cubic Cu (Fm-3m, #225), at 4 gigapascals by DFT (PBE) -> volume per atom 11.7 Å3/atom [observed: Cu (Fm-3m) at ambient pressure: volume 11.81 Å³/atom (diffraction)]
AlB2-type ZrB2 by DFT (PBE) -> density of states within about 0.2 eV of the Fermi energy 0.098 states/eV per atom, unscreened plasma energy averaged over polarisation directions 4.416 eV, intraband plasma frequency ω_p (E ∥ ab) 4.480 eV, free-carrier plasma energy in the c direction 4.285 eV, direction-averaged ρλ 23.10 10⁻¹⁶ Ω m², bulk resistivity × MFP, basal plane 22.42 10⁻¹⁶ Ω m²
3R-CaSi2 (R-3m), -1.2% uniaxial strain along [1-100] by PET-OMat-S (machine-learned potential) -> total energy per atom referenced to zero strain 1.049 meV per atom, uniaxial stress σ (positive in tension) -1.311 GPa
CdBeSSe (P3m1) by DFT (PBEsol) -> elastic constant C13 42.71 GPa, elastic constant C33 160.6 GPa, elastic constant C44 23.41 GPa, ν (Hill average) 0.323, longitudinal sound velocity v_l (polycrystalline) 4.537 km/s, isotropic aggregate V_S 2.322 km/s
zinc-blende InP (F-43m, #216), (110)-plane biaxial strain: -1% by MACE-MPA-0 (machine-learned potential) -> total energy per atom referenced to zero strain 2.047 meV per atom, average in-plane normal stress (+ tensile, − compressive) -1.231 GPa
hexagonal AlTi (P-6m2, #187), 3/3 SL by EAM (force field) -> volume per atom 17.6 Å3/atom
β-MoB2, (0001)-plane biaxial strain: +1.5%, cell clamped out of plane by PET-OMat-S (machine-learned potential) -> total energy per atom referenced to zero strain 8.945 meV per atom, average in-plane normal stress (+ tensile, − compressive) 9.991 GPa
rhombohedral AlInO3 (R3m, #160), (0001)-plane biaxial strain: -2.4% by DFT (PBE) -> m_e* 0.27 m0
trigonal SnAgAuPd2 (P3m1, #156) by DFT (PBEsol) -> bulk elastic modulus 127 GPa
RuO2 (P42/mnm), +1.5% uniaxial strain along [110] by r2SCAN meta-GGA -> volume per atom 10.5 Å3/atom [observed: unstrained RuO2 (P42/mnm): volume 10.46 Å³/atom (diffraction)]
cubic antiperovskite K3OI by DFT (PBEsol) -> m_h* (harmonic average over directions) 1.198 m0
wurtzite AlN (P63mc), +2% biaxial strain in the (0001) plane by DFT (PBEsol) -> calculated bandgap 3.67 eV [observed: unstrained AlN (2H, P63mc): band gap 6.2 eV (direct)]
tetragonal ordered In0.5Al0.5P (P-4m2, #115), uniaxially strained by -1.2% along [100] by PET-OMat-S (machine-learned potential) -> total energy per atom referenced to zero strain 1.076 meV per atom, uniaxial stress σ (positive in tension) -1.235 GPa
tetragonal NiLiBC (P4/nmm, #129) by r2SCAN meta-GGA -> calculated bandgap 0.00 eV
WC-type TaN by r2SCAN meta-GGA -> lowest optical phonon frequency at Γ (imaginary shown as negative) 530.0 1/cm
stishovite (SiO2) (P42/mnm, #136), uniaxially strained by +1% along [100] by DFT (PBEsol) -> G_H 211.5 GPa, polycrystalline Young's modulus (Hill) 509.3 GPa, total energy per atom referenced to zero strain 0.719 meV per atom, uniaxial stress σ (positive in tension) 3.142 GPa, ν (Hill average) 0.204 [observed: SiO2 (stishovite, P42/mnm): Young's modulus 536.16 GPa (298 K, isotropic aggregate average from single-crystal elastic constants); unstrained SiO2 (stishovite (rutile structure), P42/mnm): shear modulus 220 GPa (298 K, isotropic average); unstrained SiO2 (stishovite, P42/mnm): Poisson's ratio 0.217]
fluorite CaF2 by PBE+D3 -> volume per atom 13.9 Å3/atom [observed: volume 13.50 Å³/atom (100 K, diffraction)]
trigonal Cu3Pt2 (P-3m1, #164) by DFT (PBEsol) (remark: without LO-TO splitting) -> highest optical phonon frequency at Γ 261 1/cm
cubic HgLi (Pm-3m, #221), at the lattice parameters of LiPb by MS2 -> density of states within about 0.2 eV of the Fermi energy 0.353 states/eV per atom, average band velocity magnitude at E_F 10.84 10⁵ m/s
NbWRhAl (P4mm) by DFT (PBEsol) -> E_f -0.26 eV per atom
beta-BeO by HSEsol -> calculated smallest direct gap 9.007 eV [observed: BeO (P63mc): band gap 10.6 eV]
rock-salt CdS by revPBE+D3(BJ) -> volume per atom 19.7 Å3/atom [observed: CdS (F-43m): volume 24.81 Å³/atom (diffraction)]
orthorhombic CaGe (Cmcm, #63) by DFT (PBE) -> volume per atom 25.3 Å3/atom
Au (Fm-3m), at 1.5 GPa by DFT (PBEsol) -> lattice parameter a 4.068 Å, ρ_calc 19.43 g/cm³, average nearest-neighbour interatomic distance 2.877 Å, shortest Au nearest-neighbour distance 2.877 Å, longest Au–neighbour distance in the first coordination sphere 2.877 Å, volume change -0.820 % [observed: Au (ccp, Fm-3m) at ambient pressure: density 19.32 g/cm³ (293 K); Au (fcc, Fm-3m) at ambient pressure: a = 4.07 Å (298 K)]
3C-SiC by DFT (PBEsol) -> energy relative to wurtzite -2.17 meV per atom
cubic Si4Ge3C (P-43m, #215) by DFT (PBEsol) -> Vickers hardness H_V from an empirical formula 9.780 GPa, longitudinal sound velocity v_l (polycrystalline) 6.846 km/s, isotropic aggregate V_S 4.042 km/s, Debye temperature (elastic) 509.5 K
rock-salt ScSe (Fm-3m) by rev-vdW-DF2 -> E_f -1.69 eV per atom
cubic ordered Cs0.25Rb0.75F (Pm-3m, #221) by DFT (PBE) -> volume per atom 25.5 Å3/atom
alpha-Ti (P63/mmc), at 15 GPa by SCAN -> volume per atom 15.4 Å3/atom [observed: Ti (P63/mmc) at ambient pressure: volume 17.66 Å³/atom (diffraction)]
orthorhombic InSc2YN4 (Cmmm, #65) by r2SCAN meta-GGA -> E_f -1.54 eV per atom
rhombohedral NbKO3, at 4 gigapascals by DFT (PBEsol) (remark: without LO-TO splitting) -> highest optical phonon frequency at Γ 567 1/cm [observed: NbKO3 (R3m) at ambient pressure: highest zone-centre phonon 600 cm⁻¹ (A1(TO) frequency)]
RhGa3 (Pm-3m) by r2SCAN meta-GGA -> density of states within about 0.2 eV of the Fermi energy 0.525 states/eV per atom